Simulation summary

Compound  Space group  System  Method  Remark  Volume [Å³/atom]  measured
orthorhombic MnNi5  Amm2  -  PBEsol  -  10.6  -
tetragonal In3P2As  I-4m2  -  MACE-MPA-0 (machine-learned potential)  -  27.6  -
CaLaTeSe  P4mm  2 + 2 superlattice  PET-OMAD-S (machine-learned potential)  -  29.2  -
YCrO4  I41/amd  -  PBEsol  -  13.0  volume = 13.17 Å³/atom (diffraction)
VSi2  I4/mmm  -  MACE-MPA-0 (machine-learned potential)  -  12.7  VSi2 (P6422): volume = 12.82 Å³/atom (diffraction)
tetragonal Rh4Ni  I4/mmm  -  MACE-MPA-0 (machine-learned potential)  -  13.6  -
monoclinic Cu2AlGaO4  P2/c  m/n superlattice, m = 2, n = 2  SevenNet-l3i5 (machine-learned potential)  -  10.8  -
tetragonal BaMgCoGa2  P4/mmm  -  r²SCAN  -  21.6  -
orthorhombic TiCu5  Cmmm  -  HSE06  -  12.8  -
rhombohedral Nb4Ru2Co3Pt3  R-3m  m/n superlattice, m = 2, n = 2  PET-OMat-S (machine-learned potential)  -  15.1  -
BaSrAt4  P-3m1  2 + 2 superlattice  PET-MAD-S 1.6+D3(BJ) (machine-learned potential)  -  51.4  -
tetragonal Ba2ZrTiO6  P4mm  m/n superlattice, m = 1, n = 1  rigid-ion Morse (force field)  doubtful  13.8  -
monoclinic VWIr4  P2/m  m/n superlattice, m = 1, n = 1  HSE06  -  14.1  -
tetragonal dimolybdenum boride  I4/mcm  -  HSE06  -  12.0  volume = 12.15 Å³/atom (diffraction)
hexagonal La2AuZnSi2  P-6m2  -  r²SCAN  -  23.1  -
Cu2InAlS2TeSe  P1  3 + 3 superlattice  PBEsol  -  22.1  -
MoCr5Al2  P-4m2  -  MACE-MPA-0 (machine-learned potential)  -  12.9  -
orthorhombic MgIrRuCoC  Pmmm  m/n superlattice, m = 3, n = 3  r²SCAN  -  12.3  -
orthorhombic YGe3  Cmcm  -  r²SCAN  -  20.7  -
tetragonal TiCo2Rh  P4/mmm  -  LDA  -  11.6  -
rock-salt indium arsenide  -  -  LDA  -  22.5  InAs (F-43m): volume = 27.79 Å³/atom (diffraction)
cubic potassium niobate  -  -  PBEsol  -  12.7  KNbO3 (P4mm): volume = 12.98 Å³/atom (diffraction)
orthorhombic YNi2In  Pmma  -  SevenNet-l3i5 (machine-learned potential)  -  18.1  -
orthorhombic MoIr2Co  Ama2  -  PET-OMat-S (machine-learned potential)  -  13.8  -